r2SCAN meta-GGA run on CoNiSi4 in P4/mmm finished: V/N = 12.6 Å³/atom
r2SCAN meta-GGA run on LuScSi2O7 in C2/c finished: V/N = 12.1 Å³/atom
DFT (PBEsol) run on W3Hf5Si6Ge2 in Pmm2, under uniaxial strain of +2.4% in the [010] direction finished: V/N = 16.5 Å³/atom
DFT-LDA run on Ca2TiSnO6 in P4/mmm finished: V/N = 11.9 Å³/atom
MACE-MPA-0+D3(BJ) (machine-learned potential) run on ordered Mo0.25W0.75S2 in Imm2, +0.8% (001) biaxial strain finished: V/N = 18.2 Å³/atom
DFT (PBE) run on HfZr4N5 in I4/m, +3.6% biaxial strain in the (100) plane finished: V/N = 12.7 Å³/atom
Vashishta (force field) run on alpha-quartz SiO2 in P3221 finished: V/N = 12.6 Å³/atom; vs measured: volume 12.56 Å³/atom (diffraction)
PET-MAD-S 1.6 (machine-learned potential) run on RbGaCuAs2 in P-4m2 finished: V/N = 26.5 Å³/atom
DFT (PBEsol) run on Mn5Si3-type Zr5Si3 in P63/mcm finished: V/N = 18.8 Å³/atom; vs measured: volume 18.71 Å³/atom (diffraction)
DFT (PBE) run on Sm11Fe4In9 in Cmmm finished: V/N = 25.4 Å³/atom
DFT (PBEsol) run on spinel MgIn2O4, at p = 10 GPa finished: V/N = 12.1 Å³/atom
r2SCAN meta-GGA run on In3GaN4 in Pm, +2% uniaxial strain along [010] finished: V/N = 14.6 Å³/atom
DFT (PBEsol) run on cubic SrCl2 finished: V/N = 27.5 Å³/atom; vs measured: volume 28.30 Å³/atom (diffraction)
vdW-DF-cx run on trigonal LiNbO3, Cc input geometry finished: V/N = 10.7 Å³/atom; vs measured: volume 10.62 Å³/atom (300 K, diffraction)
rSCAN run on fluorite-type PtAl2 in Fm-3m finished: V/N = 17.2 Å³/atom; vs measured: volume 17.20 Å³/atom (diffraction)
optB86b-vdW run on Pt3TeSe5 in P3m1 finished: V/N = 21.2 Å³/atom